With r2SCAN+D4, we obtain for zinc tungstate in P2/c, no. 13 an E_f of -2.2 eV per atom. In the lab, it shows a formation enthalpy of -293 kcal/mol (298 K). With hybrid DFT (HSE06), we obtain for Ti2Ag in I4/mmm, no. 139 an E_f of 0.0 eV per atom. Experimentally, it has a formation enthalpy of -6.901 kJ/mol (powder, direct synthesis calorimetry). With DFT (r2SCAN), we obtain for EuGa2Se4 in Fddd, no. 70 an E_f of -1.2 eV per atom. Calculations on colquiriite-type lithium strontium aluminum fluoride with RPBE yield an E_f of -3.5 eV per atom. With BLYP, we obtain for NaSb in P21/c, no. 14 an E_f of -0.4 eV per atom. Experiment gives NaSb (P21/c) a formation enthalpy of -66.2 kJ/mol. With BLYP, we obtain for CeSn3 in Pm-3m, no. 221 an E_f of -0.4 eV per atom. Experiment gives it a formation enthalpy of -234 kJ/mol (give or take 0.021, by direct calorimetry). Calculations on Sr2Bi2O5 in Pnma, no. 62 with HSE06+D3 yield an E_f of -2.0 eV per atom. With r2SCAN+rVV10, we obtain for zirconium silicon sulfide in P4/nmm, no. 129 an E_f of -1.4 eV per atom. With DFT (r2SCAN), we obtain for zincblende gallium(III) phosphide an E_f of -0.5 eV per atom. In the lab, it shows a formation enthalpy of -102 kJ/mol (cubic). Calculations on Ba2CuTeO6 in C2/m, no. 12 with LAK yield an E_f of -2.1 eV per atom. Calculations on RbPSe6 in Pca21, no. 29 with r2SCANh yield an E_f of -0.4 eV per atom. Calculations on B2 ScIr in Pm-3m with optB86b-vdW yield an E_f of -1.1 eV per atom. As measured, it has a formation enthalpy of -179.4 kJ/mol (powder, direct synthesis calorimetry). With LAK, we obtain for Hg3AsS4Cl in P63mc an E_f of -0.2 eV per atom. With DFT-PBE, we obtain for AgBiP2S6 in P-1, no. 2 (remark: it relaxed far from the starting structure) an E_f of -0.3 eV per atom. With r2SCAN0, we obtain for Mn5Si3-type Zr5Si3 an E_f of -0.9 eV per atom. As measured, Zr5Si3 (P63/mcm) has a formation enthalpy of -613 kJ/mol. Calculations on triclinic copper(II) tungstate with r2SCAN+rVV10, corrected for spin-orbit coupling yield an E_f of -1.8 eV per atom. In the lab, it shows a formation enthalpy of -1105 kJ/mol (298 K). With DFT-PBE, we obtain for L12 PdCu3 an E_f of -0.1 eV per atom. With r2SCAN0, we obtain for ReB4 in P63/mmc an E_f of -0.2 eV per atom. With r2SCAN+D3, we obtain for NaCl-type lanthanum monoselenide an E_f of -2.3 eV per atom. As measured, it has a formation enthalpy of -398.5 kJ/mol (298.15 K, derived from measured atomisation enthalpy, Knudsen effusion mass spectrometry). Calculations on Re2C in P63/mmc with HSE06+D3 yield an E_f of -0.2 eV per atom. Calculations on molybdenum tribromide in Pmmn, no. 59 with B3LYP (remark: it relaxed far from the starting structure) yield an E_f of -0.9 eV per atom. As measured, MoBr3 (phase not stated) has a formation enthalpy of -283.7 kJ/mol (298.15 K, equilibrium measurements). Calculations on Pb4(BO3)2(SO4) in P21/c, no. 14 with hybrid DFT (HSE06) yield an E_f of -1.7 eV per atom. With r2SCAN+rVV10, we obtain for antifluorite potassium selenide an E_f of -1.3 eV per atom. When it is measured, the formation enthalpy is -373 kJ/mol (CaF2 structure (C1), 298 K). Calculations on CdI2-type magnesium iodide in P-3m1, no. 164 with SCAN yield an E_f of -1.2 eV per atom. When MgI2 (P-3m1) is measured, the formation enthalpy is -364.1 kJ/mol (quoted from a thermochemical compilation). With DFT (LDA), we obtain for Pb2MnO4 in P-421c, no. 114 an E_f of -1.6 eV per atom. Calculations on FeSi2 in Cmce with B3LYP yield an E_f of 0.1 eV per atom. Experimentally, it has a formation enthalpy of -18.6 kcal/mol (298 K). With BLYP, we obtain for LiGaSe2 in Pna21 an E_f of -1.0 eV per atom. With LAK, we obtain for Na2CdGe2Se6 in Cc, no. 9 an E_f of -0.7 eV per atom. Calculations on cadmium orthostannate in Pbam, no. 55 with r2SCAN, corrected for spin-orbit coupling yield an E_f of -1.5 eV per atom. Calculations on cubic double perovskite Ba2YbTaO6 with HSE06, corrected for spin-orbit coupling yield an E_f of -3.2 eV per atom. With revPBE+D3, we obtain for rubidium chlorate in R3m, no. 160 an E_f of -0.8 eV per atom. As measured, it has a formation enthalpy of -392.4 kJ/mol (298 K). With PBE+D3, we obtain for cesium tetrachloromercurate in Pnma, no. 62 an E_f of -1.6 eV per atom.